## Al4B3P3As4 [No. 160], -0.75% axial strain in the [0001] direction
SCAN results
remark: doubtful
electron band mass: 0.21 m_0

## zirconium germanate [No. 125], (001) in-plane biaxial strain of -1%
PBEsol results
electron band mass: 0.96 m_0

## InGaP2 [P3m1], +3% biaxial strain in the (0001) plane
HSE06 results
electron band mass: 0.18 m_0
experimental value: InGaP2 (alloy, F-43m): electron mass = 0.092 m_e (film, optically detected cyclotron resonance)

## Ga4P3Bi [No. 121]
LDA results
electron band mass: 0.05 m_0

## PbHfSe3 [Amm2]
r2SCAN results
electron band mass: 0.44 m_0

## beta-lithium orthotantalate, ε = +2% along [001], all other strain components zero
r2SCAN results
remark: doubtful
electron band mass: 1.69 m_0

## Be3CdHg3S7 [R3m], +1% uniaxial strain along [0001], other dimensions held
r2SCAN results
electron band mass: 0.15 m_0

## Cs2ZnSi [No. 63], (001) in-plane biaxial strain of -3%
PBEsol results
electron band mass: 0.56 m_0

## SOI2 [No. 11], at the lattice parameters of SOBr2
v2-sregTM results
electron band mass: 1.30 m_0

## Ga2Se2Te [I41md]
HSE06 results
remark: doubtful
electron band mass: 0.39 m_0

## In2Al6P5As3 [P3m1]
PBEsol results
electron band mass: 0.36 m_0

## M-yttrium niobate, shear strain of +2.25% between the [100] and [010] directions
PBEsol results
remark: doubtful
electron band mass: 1.33 m_0

## C4H4N8O2 [No. 14], -1.2% axial strain in the [001] direction
r2SCAN results
electron band mass: 5.10 m_0

## NaHCl2 [No. 58], ε = +4.5% along [010], all other strain components zero
PBEsol results
electron band mass: 0.42 m_0

## ordered Mg0.4Zn0.6S0.4Te0.6 [No. 160], -3% axial strain in the [1-100] direction
r2SCAN results
electron band mass: 0.23 m_0

## In3Al3P4As2 [P3m1], +2% biaxial strain in the (0001) plane
HSE06 results
electron band mass: 0.12 m_0

## GaBiV2O8 [No. 2]
r2SCAN results
electron band mass: 2.31 m_0

## Cd3Be2Se4Te [No. 160]
HISS+SOC results
electron band mass: 0.17 m_0

## Ba2PbO2S2 [No. 11], at the lattice parameters of Ba2GeO2S2
r2SCAN results
electron band mass: 0.41 m_0

## Ag2SiS3 [No. 9]
r2SCAN results
electron band mass: 0.23 m_0

## InGaAl2BSb5 [No. 8]
mBJ results
electron band mass: 0.14 m_0

## gallium(III) nitride [No. 136]
HSEsol results
electron band mass: 0.21 m_0
experimental value: GaN (wurtzite, P63mc): electron mass = 0.2 m_e (at band edge)

## Cs2SnBrCl3I2 [Amm2]
r2SCAN results
electron band mass: 0.44 m_0

## Ga2TeSe4 [I4/m], +2% uniaxial strain along [001]
PBEsol results
electron band mass: 0.19 m_0

## Pb2SiTeSe3 [No. 11]
PBEsol results
electron band mass: 0.25 m_0

## MgAs4O8 [P-1]
WC results
electron band mass: 0.99 m_0

## β-vanadium(V) oxide [No. 11], (001) in-plane biaxial strain of +2%
vdW-DF-C09 results
remark: doubtful
electron band mass: 1.12 m_0

## silver tetracyanoborate [No. 215]
GLLB-SC results
remark: doubtful: the differences between the cells may be largely numerical noise or rounding
electron band mass: 2.55 m_0

## Cs3RhCl6 [No. 148]
HSE06 results
electron band mass: 1.16 m_0

## ordered Ag2Si0.5Ge0.5S3 [No. 8], at 6 gigapascals
LDA results
electron band mass: 0.25 m_0

## C4H12F4O2Se2Sn2 [No. 2], ε = +2.4% along [100], all other strain components zero
rVV10 results
electron band mass: 1.16 m_0

## SrSnF6 [R-3m]
LDA results
electron band mass: 0.56 m_0